{"formula": "Heusler NbCo₂Al", "case": "+3% [001]/[110] shear strain", "xc": "PET-OMat-S (machine-learned potential)", "remark": "without LO-TO splitting", "top zone-centre optical mode [cm^-1]": 319}
{"formula": "TiWVC3", "sg": "P3m1", "case": "-1% biaxial strain in the (10-10) plane", "xc": "OFR2", "DOS within ~0.2 eV of EF [states/eV per atom]": 0.473}
{"formula": "zinc blende CdTe", "sg": "F-43m, No. 216", "xc": "DFT (PBEsol)", "νH": 0.348, "longitudinal wave velocity of the polycrystalline aggregate [km s⁻¹]": 3.219, "polycrystalline transverse sound velocity [km s⁻¹]": 1.552, "θD from the mean sound velocity [K]": 160.0, "lab value": "Poisson's ratio = 0.41 (zincblende), longitudinal speed of sound = 3.4 km/s (zincblende, 300 K), transverse speed of sound = 1.7 km/s (zincblende, 300 K), Debye temperature = 160 K (calorimetric, limit T to 0 K)"}
{"formula": "ordered GaP₀.₅As₀.₂₅Sb₀.₂₅", "sg": "P3m1, No. 156", "case": "+1% uniaxial deformation along [1-100]", "xc": "SG4", "atomic volume [Å³ per atom]": 22.7}
{"formula": "PdCu", "sg": "R-3m", "case": "on the lattice of PdAg", "xc": "HISS", "calculated band-gap energy [eV]": 0.00, "lab value": "unstrained PdCu (Pm-3m): band gap = 0 eV (metallic, no gap)"}
{"formula": "MgZrPtAg", "sg": "F-43m", "xc": "DFT (r2SCAN)", "density [g/cm3]": 9.674, "⟨dNN⟩ [angstrom]": 2.857, "lattice constant a [angstrom]": 6.599, "average distance from the Pt site to its 8 nearest neighbors [angstrom]": 2.857}
{"formula": "argutite (GeO₂)", "case": "+1.6% uniaxial deformation along [001]", "xc": "GW (G0W0@r²SCAN)", "calculated band-gap energy [eV]": 3.98, "lab value": "unstrained GeO2 (rutile, P42/mnm): band gap = 4.68 eV"}
{"formula": "mercury chloride HgCl₂", "sg": "P3m1, No. 156", "xc": "r²SCAN+rVV10", "calculated lowest direct band-gap energy E_dir [eV]": 2.501, "lab value": "HgCl2 (Pnma): optical gap = 4.45 eV (300 K, optical absorption edge)"}
{"formula": "Hf-Sc-Ru compound HfSc₂Ru₃", "sg": "P4/mmm, No. 123", "xc": "MS1", "DOS within ~0.2 eV of EF [states/eV per atom]": 0.535}
{"formula": "Au₂CS₃", "sg": "P2₁/m, No. 11", "xc": "HSE06+D3(BJ)", "calculated band-gap energy [eV]": 0.47}
{"formula": "Cd3Hg2ZnS6", "sg": "P3m1", "xc": "PET-OMAD-S (machine-learned potential)", "lowest zone-center optical phonon frequency (negative if imaginary) [cm^-1]": 18.49}
{"formula": "strontium silicide SrSi₂", "sg": "P-3m1, No. 164", "xc": "vdW-DF-C09", "calculated band-gap energy [eV]": 0.00, "lab value": "SrSi2 (SrSi2 type, P4332): band gap = 0.04 eV (thermal gap from carrier density at 180-300 K, Hall carrier density)"}